{"compound": "tricalcium diarsenide", "space_group": "P-3m1", "method": "HSE06", "remark": "doubtful: it relaxed to a cell whose proportions differ from the given one's by over 8%", "formation energy [eV per atom]": -1.3}
{"compound": "Sc2Co", "space_group": "I4/mcm", "method": "HSE06", "formation energy [eV per atom]": -0.1, "experiment": "formation enthalpy = -80.2 kJ/mol (give or take 0.02, by direct synthesis calorimetry)"}